Calculated properties

DFT (PBEsol) run on AlIr2DyCa (space group #5) finished: volume = 19.7 Å³ per atom
DFT (r2SCAN) run on Nb2Si (space group #189) finished: volume = 16.5 Å³ per atom
HSEsol run on Sn3Si5 (space group #160) finished: volume = 24.8 Å³ per atom
hybrid DFT (HSE06) run on Cd2C3 (space group #12) (remark: without LO-TO splitting) finished: top optical phonon = 1723 cm⁻¹
DFT (PBEsol) run on AgAuSc2 (space group #123) finished: bulk modulus = 104 GPa
DFT (PBEsol) run on Cd3MgSe4 (space group #215) finished: transverse speed of sound in a polycrystal = 1.738 km/s, elastic Debye temperature = 192.6 K
DFT (r2SCAN) run on Mo2Cr2ZrHf (space group #44) finished: energy of formation = 0.01 eV per atom
r2SCAN+D3(BJ) run on CuSrO2 (space group #63), shear strain of +3.6% between the [010] and [001] directions finished: theoretical band gap = 0.00 eV [lab value: CuSrO2 (Cmcm): optical gap = 1.42 eV (roughly, for light polarised along the Cu–O chains, at 300 K, by optical absorption and photoreflectance, on a single crystal)]
hybrid DFT (HSE06) run on PtK2As2 (space group #63) finished: lowest optical phonon at the zone centre (negative if imaginary) = 29.10 cm⁻¹
TM run on InRu3Ta2 (space group #123) finished: energy of formation = -0.36 eV per atom
MS2 run on BeMgGe2P4 (space group #82), (110)-plane biaxial strain: +2%, cell clamped out of plane finished: theoretical smallest direct gap = 1.675 eV
MACE-MPA-0 (machine-learned potential) run on MnPt7 (space group I4/mmm) finished: volume = 15.5 Å³ per atom